HISS gives orthorhombic Cu2CdZrS2Se2 [No. 42] (remark: doubtful) a CBM effective mass of 0.82 m_0.
PET-MAD-S 1.6 (machine-learned potential) gives orthorhombic IrAsTe [No. 29] a lowest zone-center optical phonon frequency (negative if imaginary) of 96.21 cm^-1, a direction-averaged lattice contribution to the thermal conductivity at 300 K of 17.90 W m⁻¹ K⁻¹ and an isotopically pure lattice thermal conductivity κ_pure at 300 K, averaged over x, y and z of 18.34 W m⁻¹ K⁻¹.
MACE-MPA-0 (machine-learned potential) gives cubic Sr2AgAs [No. 225] a volume per atom of 29 A^3/atom.
HSE12s predicts that fluorite-type PtAl2 (uniaxial strain ∥ [001]: -2.4%) has a mean density of states in a window of roughly ±0.2 eV centred on E_F of 0.337 states/eV per atom, a Fermi-surface average of v_F of 11.59 10⁵ m/s, a strain energy of 4.749 meV/atom and a longitudinal stress in uniaxial tension (+) or compression (−) of -3.475 GPa.
DFT-PBEsol predicts that tetragonal K2MgGeS4 [No. 121] has a static dielectric constant of 8.
DFT-PBEsol gives monoclinic AgAuI2 [No. 12] a Voigt–Reuss–Hill shear modulus of 6.93 GPa, a Young's modulus (Voigt–Reuss–Hill average) of 17.32 GPa, a Voigt-Reuss-Hill Poisson ratio ν_VRH of 0.250, a polycrystalline longitudinal sound velocity of 1.686 km/s and a S-wave velocity of the polycrystalline material of 0.973 km/s.
DFT-PBEsol gives K2TaNbO6 [Imm2] (-2% biaxial strain in the (010) plane) a volume per atom of 12 A^3/atom.
rigid-ion Morse (force field) predicts that rhombohedral BaSrZr2O6 [No. 146] has a S-wave velocity of the polycrystalline material of 2.932 km/s and a θ_D from the mean sound velocity of 387.0 K.
PET-OMat-S (machine-learned potential) gives trigonal ordered Mg0.25Hg0.75S [No. 156] a ΔE_f of -0.4 eV/atom.
hybrid DFT (HSE06) gives In3Al2P3As2 [Imm2] (remark: doubtful: it includes the strain energy of another functional's geometry) a ΔE_f of -0.5 eV/atom.
DFT-PBEsol predicts that triclinic NaZnCdAlSe3S [No. 1] has an ε_∞ (isotropic average) of 5.891 and a static refractive index n(0) averaged over directions of 2.427.
MS-B86bl predicts that ErFe2Si2 [I4/mmm] (+1% biaxial strain in the (001) plane) has a DOS spin polarization near E_F of -75.99 % and a largest local magnetic moment (spin contribution) of 2.637 Bohr magnetons.
r²SCAN+D3(BJ) gives Mg6TeS5 [Pm] a hole eff. mass (directional harmonic avg.) of 0.604 m_0.
rVV10 gives monoclinic PtSBr2 [No. 11] a CBM effective mass of 0.61 m_0.
optB88-vdW gives monoclinic Ba3Sr3Te2Se4 [No. 5] a ΔE_f of -2.2 eV/atom.
DFT (r2SCAN) predicts that orthorhombic VNb [No. 65] (at the lattice parameters of TaNb) has a calculated energy band gap of 0.0 eV.
DFT (r2SCAN) predicts that hexagonal CrSi2 ((0001) plane strained biaxially by -1.5%, remaining dimensions unchanged) has a calculated energy band gap of 0.6 eV. In experiments on unstrained CrSi2 (P6222), the band gap is 0.34 eV (300 K, bulk sample).
AM05 gives Ba4Co2Ag2CN [I4/mmm] a mean density of states in a window of roughly ±0.4 eV centred on E_F of 0.642 states/eV per atom and a highest Gamma-point phonon wavenumber of the calculated cell of 800.1 cm^-1.
DFT (r2SCAN) gives stannite-type Cu2ZnSiSe4 a volume per atom of 21 A^3/atom.
PBEsol+D3(BJ) gives hexagonal BaGeP [No. 187] a volume per atom of 25 A^3/atom.
SevenNet-l3i5+D3(BJ) (machine-learned potential) predicts that orthorhombic AlGaO3 [No. 36] has a ΔE_f of -2.4 eV/atom.
DFT-PBEsol predicts that tetragonal Hf2Zr4Ni5Ru [No. 107] (remark: doubtful: the cell and its end members may not have kept one structure) has an enthalpy of mixing ΔH_mix from the P4/mmm end members HfZr2Ru3 and HfZr2Ni3 of 12.78 meV/atom.
DFT (r2SCAN) predicts that hexagonal MnCoGe has a net magnetization of 1.4 Bohr magnetons per atom. When it is measured, the net moment is 0.927 μB/atom.
SOGGA predicts that rhombohedral In2Ga3P4Sb [No. 160] (+0.8% (0001) biaxial strain) has a lowest zone-center optical phonon frequency (negative if imaginary) of 36.77 cm^-1.
optPBE-vdW predicts that Li2GaAlSe4 [I-42m] (remark: without LO-TO splitting) has a highest Γ-point phonon frequency of 388 cm^-1.
RPA@r²SCAN predicts that Ni2Al [Fd-3m] has a ΔE_f of -0.2 eV/atom.
DFT (r2SCAN) predicts that NbWRu6Si4 [I4/mmm] (-0.5% uniaxial strain along [001]) (remark: without LO-TO splitting) has a highest Γ-point phonon frequency of 424 cm^-1.
hybrid DFT (HSE06) predicts that tetragonal InSc [No. 123] has a calculated energy band gap of 0.0 eV.
PET-OMat-S (machine-learned potential) predicts that monoclinic HgV2O6 [No. 12] has a Voigt–Reuss–Hill shear modulus of 19.98 GPa, a Young's modulus (Voigt–Reuss–Hill average) of 51.74 GPa, a Voigt-Reuss-Hill Poisson ratio ν_VRH of 0.294, a polycrystalline longitudinal sound velocity of 3.820 km/s, a S-wave velocity of the polycrystalline material of 2.062 km/s and a θ_D from the mean sound velocity of 274.0 K.
DFT (r2SCAN) predicts that rhombohedral NaRhO2 [No. 160] has a unit cell dimension a of 3.093 Å, a unit-cell parameter c of 15.98 Å, a D_calc of 5.939 g/cm3 and a mean distance to the closest neighbouring atom of 2.141 Å.
DFT-PBEsol predicts that η-Hf3N2 [R-3m] has a lowest zone-center optical phonon frequency (negative if imaginary) of 91.88 cm^-1.
optB88-vdW gives tetragonal PbO ((110) plane strained biaxially by +3%, remaining dimensions unchanged) a lowest zone-center optical phonon frequency (negative if imaginary) of 76.34 cm^-1.